{"compound": "(10-10)-oriented SnSiC2 surface", "space_group": "P63mc", "system": "14.5 Å slab", "method": "PBE+D3(BJ)", "remark": "doubtful: it includes the strain energy of another functional's geometry", "surface energy per unit area [J/m2]": 1.9}
{"compound": "Bi4SeS4Te", "space_group": "Cm", "method": "PET-OMat-S+D3(BJ) (machine-learned potential)", "average volume per atom [Å³ per atom]": 27}
{"compound": "ε-GaTe", "system": "2D sheet, 3 layers thick", "method": "PBE+D3(BJ)", "calculated lowest direct bandgap [eV]": 1.014, "expt.": "GaTe (P63/mmc): smallest direct gap = 1.45 eV (film, optical transmission)"}
{"compound": "(010)-oriented Hf3CN2 surface", "space_group": "Immm", "system": "6.9 Å slab", "method": "PET-MAD-S 1.6 (machine-learned potential)", "surface energy per unit area [J/m2]": 1.7}
{"compound": "TiVS2Se2", "space_group": "P3m1", "method": "PBE+D3(BJ)", "lattice constant a [angstrom]": 3.297, "unit-cell parameter c [angstrom]": 12.01}
{"compound": "H4NF phase I", "system": "Si dopant on a N site, sublattice concentration 1/6", "method": "GGA-PBEsol", "total spin moment ms of the cell [Bohr magnetons]": 1, "largest local magnetic moment (spin contribution) [Bohr magnetons]": 0.104}
{"compound": "(001)-oriented PtPdGeSi surface", "space_group": "P21/m", "system": "18.2 Å slab", "method": "GGA-PBEsol", "mean NN distance [angstrom]": 2.435, "extent of the slab's atomic coordinates along the surface normal [angstrom]": 17.32, "shortest nearest-neighbor distance [angstrom]": 2.380}
{"compound": "(10-10)-oriented wurtzite CdSe surface", "system": "11.2 Å slab", "method": "WC", "CBM depth below vacuum [eV]": 4.4, "expt.": "CdSe (wurtzite, P63mc): electron affinity = 4.95 eV (300 K)"}